DFT results

Compound  Space group  System  Theory  Remark  Result  experimental value
TiNbSi<sub>4</sub>  F222  -  revPBE  -  density of electronic states g(E) within roughly 0.2 eV on either side of the Fermi level 0.255 states/eV per atom  -
ZrWTe8  P422  (100) surface, 6.5 Å film  revPBE  -  work function φ 4.4 eV  -
LiAlO2  P41212  (001) surface, 14.1 Å film  PBEsol  -  electron affinity (EA) 2.5 eV  -
TaMo<sub>3</sub>S<sub>6</sub>Te<sub>2</sub>  P-6m2  Sb incorporated on the Te sublattice, 1 in 6  PBE+D3(BJ)  -  density of electronic states g(E) within roughly 0.4 eV on either side of the Fermi level 0.276 states/eV per atom  -
AgCdSb  F-43m  -  PBE  -  volume 25 Å³/atom  -
rhombohedral Bi  R-3m  (0001)-oriented surface, 7.8 Å film  LDA  doubtful: it includes the strain energy of another functional's geometry  specific surface energy 0.3 J m-2  Bi (phase not stated): mean surface energy 0.5 J/m² (513 K)
CoCuGeSi  Pmn21  (010) surface, 16.9 Å film  PBE  -  work function φ 4.7 eV  -
α-cristobalite SiO<sub>2</sub>  P4<sub>1</sub>2<sub>1</sub>2  (0 0 1)-oriented surface, 8.7 Å film  PBE  -  computed E<sub>gap</sub> 3.6 eV  bulk SiO2 (amorphous, fused silica): band gap 9.0 eV (298 K)
Na<sub>4</sub>CaCS  P-6m2  P incorporated on the S sublattice, 1 in 4  LDA  -  density of electronic states g(E) within roughly 0.4 eV on either side of the Fermi level 0.233 states/eV per atom  -
In<sub>2</sub>GaP<sub>3</sub>  Imm2  (1 0 0)-oriented surface, 8.0 Å film  PW91  doubtful: it includes the strain energy of another functional's geometry  specific surface energy 0.6 J m-2  -
cubic SrTiO<sub>3</sub>  Pm-3m  Ta incorporated on the Ti sublattice, 1 in 8  PBE  doubtful  substitution energy 0.5 eV  -
ilmenite-type MnGeO<sub>3</sub>  R-3  -  vdW-DF-cx+U  -  computed widest gap in the density of states around E<sub>F</sub> 2.332 eV; computed energy gap between occupied and unoccupied states 2.332 eV  -
Mn<sub>3</sub>Ga  P6<sub>3</sub>/mmc  -  LDA  -  density of electronic states g(E) within roughly 0.2 eV on either side of the Fermi level 1.428 states/eV per atom; DOS spin polarization near E<sub>F</sub> 41.59 %; highest spin magnetic moment among all atomic sites 0.740 μ_B  Mn3Ga (I4/mmm): ordered moment 3 μB (powder, for Mn, neutron diffraction)
MgCdS<sub>2</sub>  P3m1  (11-20)-oriented surface, 6.1 Å film  PBE0@PBE  -  computed smallest valence-to-conduction band gap at the same k-point 4.288 eV  -
GaAlNAs  P3m1  (11-20)-oriented surface, 7.2 Å film  PBE  -  specific surface energy 0.1 J m-2  -
SnGeSi4  Imm2  -  PET-OMat-S (machine-learned potential)  -  G<sub>VRH</sub> 44.79 GPa; Young's modulus (Voigt–Reuss–Hill average) 110.7 GPa; Voigt-Reuss-Hill Poisson ratio ν<sub>VRH</sub> 0.236; Vickers hardness H<sub>V</sub> from an empirical formula 6.764 GPa; polycrystalline longitudinal elastic wave velocity v<sub>l</sub> 5.983 km s⁻¹; transverse elastic wave velocity in the polycrystal 3.517 km s⁻¹  -
HfZrN<sub>2</sub>  Pm  C incorporated on the N sublattice (site 2 of 6), 8.33% C  PBEsol  -  density of electronic states g(E) within roughly 0.4 eV on either side of the Fermi level 0.295 states/eV per atom  -
CsCdBr<sub>3</sub>  P6<sub>3</sub>/mmc  Sb incorporated on the Cd sublattice, 1 in 6  PBEsol  doubtful: the moment doesn't fit the electron count, so bands are partly filled on this k-mesh  total magnetic moment per cell 0.749 μ_B; highest spin magnetic moment among all atomic sites 0.230 μ_B  -
NbWS<sub>2</sub>Se<sub>2</sub>  P-6m2  -  PBE+D3(BJ)  doubtful  density of electronic states g(E) within roughly 0.4 eV on either side of the Fermi level 0.423 states/eV per atom  -
Si<sub>2</sub>CGe  R3m  (11-20)-oriented surface, 6.9 Å film  PBEsol  -  work function φ 4.5 eV  -
Fe<sub>5</sub>NiC<sub>2</sub>  C2  -  PBEsol  -  net spin moment 1.1 Bohr magnetons per atom  -
InGaAl2N4  I-4  neutral point defect Ga_In, 32-atom cell, from the pure elements  PBEsol  doubtful: it includes the strain energy of another functional's geometry  formation enthalpy -0.9 eV  -
SnPb<sub>2</sub>Se<sub>2</sub>Te  Immm  -  PBEsol  -  lattice constant a 4.352 Å; unit cell dimension b 6.164 Å; c 13.07 Å; density ρ 7.752 g/cm3; mean nearest-neighbour (NN) spacing 3.030 Å; minimum interatomic distance 2.997 Å  -
AgAsO<sub>2</sub>  C2  (0 0 1)-oriented surface, 18.9 Å film  r2SCAN  -  computed E<sub>gap</sub> 2.6 eV  -